* C$_2$Si$_3$ in Cm, -2.4% uniaxial strain along [100]: non-SCC DFTB (tight binding) strain energy per atom 4.039 meV atom⁻¹, σ (uniaxial, tension positive) -1.858 GPa
* CuNiSb$_2$ in P-3m1: GGA-PBE D(E) averaged from about 0.2 eV below to about 0.2 eV above E$_F$ 0.392 states/eV per atom, mean magnitude of the group velocity on the Fermi surface 7.112 10⁵ m/s
* RhCo4Ni in Cm, +1% biaxial strain in the (001) plane: GGA-PBE length of lattice vector a 9.371 angstrom, b 2.596 angstrom, unit-cell edge length c 5.956 angstrom, ρ 9.433 g/cm3, average nearest-neighbor distance 2.477 angstrom, minimum distance from Ni to its nearest neighbors 2.450 angstrom
* TiCo in Pm-3m, +1.5% biaxial strain in the (001) plane: PET-OMat-S (machine-learned potential) (remark: without LO-TO splitting) top zone-centre optical mode 212 cm⁻¹
* ordered Mg$_{0.25}$Zn$_{0.75}$O in Pc: HSE06 hybrid DFT calculated E$_{gap}$ 3.09 eV; vs observed: Mg0.25Zn0.75O (alloy, wurtzite, P63mc): band gap 3.8 eV (film, 300 K, optical absorption)
* ordered Si$_{0.5}$Ge$_{0.5}$ in P6$_3$/mmc: GGA-PBEsol D(E) averaged from about 0.2 eV below to about 0.2 eV above E$_F$ 0.366 states/eV per atom, mean magnitude of the group velocity on the Fermi surface 11.02 10⁵ m/s, G$_{Hill}$ 28.65 GPa, polycrystalline Young's modulus (Hill) 77.04 GPa, energy relative to the Cm phase 258.8 meV atom⁻¹, Poisson's ratio (Voigt–Reuss–Hill average) 0.344
* Ge5C7 in P3m1: GGA-PBE calculated E$_{gap}$ 0.00 eV
* Ga$_6$P$_3$As$_2$Sb in P3m1: rSCAN formation energy per atom -0.40 eV/atom